First-principles data

Crystal  Space group  Case  experiment  Theory  Remark  Volume [Å³/atom]
Ge2BiInSe5  Cm  -  -  GGA-PBEsol  -  25.5
NaBiSn2O6  R3  -  -  r²SCAN  -  12.9
Ga3AlSbN3  Pm  -  -  r²SCAN  -  15.7
In3BP2Sb2  Pmm2  -  -  r²SCAN  -  25.8
MgZn2O3  Imm2  -  -  AM05  -  11.9
CsLiO2Cl  Cm  -  -  SevenNet-0 (machine-learned potential)  -  25.5
Sn2PtS3Se3  P3m1  +1.2% axial strain in the [0001] direction  -  rVV10  -  23.8
GdYIr3Ga  R3m  -  -  GGA-PBEsol  -  17.6
Mo2PtNi  Pmmm  -  -  r²SCAN+rVV10  -  14.1
RhPt2NiAl4  Cmmm  -  -  PET-OMat-S (machine-learned potential)  -  13.7
PtGe2  Pnnm  (001) plane strained biaxially by +2%  unstrained PtGe2 (Pnnm): volume 17.39 Å³/atom (diffraction)  r²SCAN  -  18.0
CsRbK2ZnSb2  R3m  -  -  PET-OMat-S (machine-learned potential)  -  48.4
TaP  I4_1md  -3.6% axial strain in the [001] direction  -  vdW-DF2  -  16.7
sanmartinite (ZnWO4)  -  -  volume 11.03 Å³/atom (diffraction)  GGA-PBEsol  -  10.9
WReSe3Te  P3m1  -  -  r²SCAN+D3(BJ)  -  21.5
Ta2HfMoP4  P3m1  -  -  DFT-LDA  -  15.4
LaIr  Cmcm  -  -  r²SCAN  -  24.0
BeSe  P4_2/mnm  -  -  r²SCAN  -  18.1
Ta6AlSn  Pm-3  -  -  BEEF-vdW  -  18.3
MoAgCu2  Pmm2  -  -  mBEEF  -  14.0
Cu2SnS2Se  Imm2  -  -  GGA-PBEsol  -  20.6
Ga4B2As3Sb3  P3m1  +0.5% biaxial strain in the (0001) plane  -  rSCAN  -  22.9
BiNbO4  Cmc2_1  -  BiNbO4 (P-1): volume 13.55 Å³/atom (diffraction)  AM05  -  14.1
VTi3C4  I4/mmm  -  -  GGA-PBEsol  -  9.6
ordered In0.6Ga0.2Al0.2P  Cm  under 2 GPa pressure  -  GFN1-xTB (tight binding)  -  23.6
ScRhZnCd3  R3m  -  -  r²SCAN  -  18.1
CdPb3S3Se  R3m  -  -  r²SCAN  -  25.6
AuGeP  R3m  -  -  GGA-PBEsol  -  17.9
B6P2AsSb3  P3m1  -  -  GGA-PBEsol  -  14.9
Mo2IrSi3  P4/mmm  (110) plane strained biaxially by +2%  -  r²SCAN  -  13.8
Sn2GeSe2S  Cm  -  -  r²SCAN  doubtful: it relaxed to a cell whose proportions differ from the given one's by over 8%  26.2
Mg2HgZnSe4  P-4m2  -  -  GGA-PBEsol  -  25.8